BEEF-vdW run on Ga₃PtTa₂ [R-3m] finished: electronic density of states near the Fermi level (within about 0.2 eV) = 0.392 states/eV per atom
MACE-MPA-0 (machine-learned potential) run on Cd₃MnSe₄ [P-42m] finished: arithmetic mean of the Voigt and Reuss shear moduli = 12.94 GPa, VRH Young's modulus = 35.20 GPa, highest phonon frequency at q = 0 for the cell used in the calculation = 214.3 cm-1, polycrystalline Poisson's ratio ν (Hill average) = 0.360, isotropic aggregate VP = 3.425 km s⁻¹, transverse sound velocity vt of the polycrystalline aggregate = 1.601 km s⁻¹
PBEsol run on GaBi₃O [Pm-3m] finished: E_form = -0.1 eV per atom
PET-OMAD-S (machine-learned potential) run on ordered In₀.₈Ga₀.₂P₀.₈As₀.₂ [I-4m2], at 1 gigapascals finished: frequency of the lowest Γ-point optical mode (negative values denote imaginary frequencies) = 45.43 cm-1
r²SCAN run on Ag₅Ti [P-62m] finished: E_form = 0.1 eV per atom
r2SCAN+D3(BJ) run on ordered Zr₀.₅Ti₀.₅O₂Br₂ [C2] finished: mass per unit volume = 3.895 g cm⁻³, mean nearest-neighbour distance = 2.047 angstrom, unit-cell edge length a = 6.611 angstrom, b-axis length = 10.53 angstrom, cell parameter along the c axis = 6.794 angstrom, lattice angle β of the conventional cell = 109.5 deg
r²SCAN run on RbTlHgS2 [P2/c] finished: mass per unit volume = 5.404 g cm⁻³, mean nearest-neighbour distance = 2.654 angstrom, unit-cell edge length a = 7.285 angstrom, b-axis length = 5.736 angstrom, cell parameter along the c axis = 8.156 angstrom, lattice angle β of the conventional cell = 90.64 deg
PBEsol run on beryllium peroxide [Pa-3] finished: frequency of the lowest Γ-point optical mode (negative values denote imaginary frequencies) = 375.0 cm-1, ⟨ε∞⟩ = 3.839, static refractive index n(0) averaged over directions = 1.959, double refraction (ne − no) = 0.000
MS-PBEl run on VMoGe4 [C2/m] finished: theoretical electronic band gap = 0.0 eV
HSE06 run on PdMoNbTa [F-43m] (remark: doubtful: it includes the strain energy of another functional's geometry) finished: E_form = -0.1 eV per atom
optPBE-vdW run on GaHg₂CuTeS₃ [Cm] finished: E_form = -0.3 eV per atom
HSE06 run on GaNb₂ [P-62m], cell parameters taken from Nb₂Si finished: electronic density of states near the Fermi level (within about 0.2 eV) = 0.414 states/eV per atom
HLE17 run on Cd5S2SeTe2 [I-4m2] finished: theoretical electronic band gap = 1.3 eV
PBEsol run on zinc-blende SiGe [F-43m], +2.25% uniaxial strain along [110] (remark: without LO-TO splitting) finished: maximum zone-center phonon frequency (no LO-TO splitting) = 405 cm-1 [experiment: Si0.5Ge0.5 (diamond-type random alloy, Fd-3m): highest zone-centre phonon 490 cm⁻¹ (film, 300 K, Raman scattering)]
OFR2 run on NbZrSb [I4/mmm] finished: volume = 21 Å³ per atom
HSE06 run on Li2SnI4 [C2/m] finished: theoretical Eg^dir = 3.240 eV